{"compound": "MnSnAs2", "space_group": "I-42d", "method": "HSE06+D3", "largest atomic moment [μB]": 4.27, "magnetisation [T]": 0.00, "lead of parallel spins over the best other order [meV per magnetic atom]": -71}
{"compound": "Rb6PtAu5SnSb3", "space_group": "Pm", "method": "r²SCAN+rVV10", "largest atomic moment [μB]": 0.27, "magnetisation [T]": 0.00, "lead of parallel spins over the best other order [meV per magnetic atom]": -53.7}
{"compound": "Cr3Te4", "space_group": "P-3m1", "method": "r²SCAN+rVV10", "remark": "the magnetic order is undecided", "largest atomic moment [μB]": 3.67, "magnetisation [T]": 0.67, "size of the spin polarisation at Fermi level [%]": 94, "lead of parallel spins over the best other order [meV per magnetic atom]": 3, "observed": "Cr3Te4 (monoclinic, C2/m): ordered moment 2.68 μB (single crystal, for Cr, 3 K, field-dependent magnetization M(H)), saturation moment per atom 0.986 μB"}
{"compound": "CrGe2", "space_group": "P6222", "method": "DFT (r2SCAN)", "largest atomic moment [μB]": 2.98, "magnetisation [T]": 0.00, "size of the spin polarisation at Fermi level [%]": 0.00, "lead of parallel spins over the best other order [meV per magnetic atom]": -178}
{"compound": "Al23Ge6RuO48", "space_group": "Pm", "method": "DFT (r2SCAN)", "remark": "the magnetic order is undecided", "largest atomic moment [μB]": 2.67, "magnetisation [T]": 0.07, "lead of parallel spins over the best other order [meV per magnetic atom]": 0.0}
{"compound": "La3Si4", "space_group": "Immm", "method": "DFT (r2SCAN)", "largest atomic moment [μB]": 0.10, "magnetisation [T]": 0.04, "size of the spin polarisation at Fermi level [%]": 23, "lead of parallel spins over the best other order [meV per magnetic atom]": 9}
{"compound": "Ta", "space_group": "P6/mmm", "method": "DFT (r2SCAN)", "remark": "the magnetic order is undecided", "largest atomic moment [μB]": 0.07, "magnetisation [T]": 0.02, "size of the spin polarisation at Fermi level [%]": 6, "lead of parallel spins over the best other order [meV per magnetic atom]": 0.2}
{"compound": "AgZn2(AsO4)2", "space_group": "P-1", "method": "DFT (r2SCAN)", "largest atomic moment [μB]": 0.47, "magnetisation [T]": 0.00, "lead of parallel spins over the best other order [meV per magnetic atom]": -5}
{"compound": "Nd2Ir2O7", "space_group": "Fd-3m", "method": "r²SCANh", "remark": "4f moments left out; the magnetic order is undecided", "largest atomic moment [μB]": 0.50, "magnetisation [T]": 0.00, "lead of parallel spins over the best other order [meV per magnetic atom]": -1, "observed": "ordered moment 2.4 μB (pyrochlore, powder, for Nd, neutron scattering)"}
{"compound": "Ni4OF6", "space_group": "P4/mbm", "method": "r²SCAN+U", "largest atomic moment [μB]": 1.73, "magnetisation [T]": 0.00, "lead of parallel spins over the best other order [meV per magnetic atom]": -29}
{"compound": "Pb3Ru3O11", "space_group": "Pn-3", "method": "DFT (r2SCAN)", "remark": "the magnetic order is undecided", "largest atomic moment [μB]": 1.25, "magnetisation [T]": 0.03, "size of the spin polarisation at Fermi level [%]": 13, "lead of parallel spins over the best other order [meV per magnetic atom]": -76}
{"compound": "Co(IO3)2", "space_group": "P3", "method": "r²SCAN+U", "remark": "the magnetic order is undecided", "largest atomic moment [μB]": 2.62, "magnetisation [T]": 0.00, "lead of parallel spins over the best other order [meV per magnetic atom]": 0.0}
{"compound": "La3B3N", "space_group": "R3m", "method": "DFT (r2SCAN)", "largest atomic moment [μB]": 0.12, "magnetisation [T]": 0.09, "size of the spin polarisation at Fermi level [%]": 35}
{"compound": "Li3Mn3O8", "space_group": "C2/c", "method": "DFT (r2SCAN)", "largest atomic moment [μB]": 2.48, "magnetisation [T]": 0.70, "size of the spin polarisation at Fermi level [%]": 100, "lead of parallel spins over the best other order [meV per magnetic atom]": 7}
{"compound": "CoP", "space_group": "P2_1/c", "method": "DFT (r2SCAN)", "remark": "the magnetic order is undecided", "largest atomic moment [μB]": 0.08, "magnetisation [T]": 0.02, "size of the spin polarisation at Fermi level [%]": 7, "lead of parallel spins over the best other order [meV per magnetic atom]": 0.2}
{"compound": "Eu4ZrN4", "space_group": "C2/c", "method": "DFT (r2SCAN)", "largest atomic moment [μB]": 6.62, "magnetisation [T]": 2.09, "size of the spin polarisation at Fermi level [%]": 95, "lead of parallel spins over the best other order [meV per magnetic atom]": 24}
{"compound": "Sr16HgHf7O32", "space_group": "P2/m", "method": "DFT (r2SCAN)", "largest atomic moment [μB]": 0.38, "magnetisation [T]": 0.00, "lead of parallel spins over the best other order [meV per magnetic atom]": -93}
{"compound": "K3Gd3O5NH", "space_group": "Cm", "method": "DFT (r2SCAN)", "remark": "the magnetic order is undecided", "largest atomic moment [μB]": 6.86, "magnetisation [T]": 0.40, "lead of parallel spins over the best other order [meV per magnetic atom]": -4}
{"compound": "Cu2V6O15", "space_group": "P-1", "method": "DFT (r2SCAN)", "remark": "the magnetic order is undecided", "largest atomic moment [μB]": 0.40, "magnetisation [T]": 0.03, "size of the spin polarisation at Fermi level [%]": 17, "lead of parallel spins over the best other order [meV per magnetic atom]": -3}
{"compound": "Ti2VN3", "space_group": "C2/m", "method": "revTPSS", "largest atomic moment [μB]": 0.89, "magnetisation [T]": 0.00, "size of the spin polarisation at Fermi level [%]": 0.00, "lead of parallel spins over the best other order [meV per magnetic atom]": -25}
{"compound": "Ti2PdHg", "space_group": "P4/nmm", "method": "DFT (r2SCAN)", "largest atomic moment [μB]": 0.88, "magnetisation [T]": 0.00, "size of the spin polarisation at Fermi level [%]": 0.00, "lead of parallel spins over the best other order [meV per magnetic atom]": -8}
{"compound": "Mn2GeO6", "space_group": "Cmmm", "method": "DFT (r2SCAN)", "largest atomic moment [μB]": 2.42, "magnetisation [T]": 0.00, "lead of parallel spins over the best other order [meV per magnetic atom]": -42}
{"compound": "GdBi15Te15Se16S", "space_group": "P1", "method": "r²SCAN+rVV10", "remark": "the magnetic order is undecided", "largest atomic moment [μB]": 7.01, "magnetisation [T]": 0.05, "lead of parallel spins over the best other order [meV per magnetic atom]": 0.0}
{"compound": "PbLu15W7TcO48", "space_group": "P1", "method": "r²SCANh", "remark": "the magnetic order is undecided", "largest atomic moment [μB]": 0.98, "magnetisation [T]": 0.03}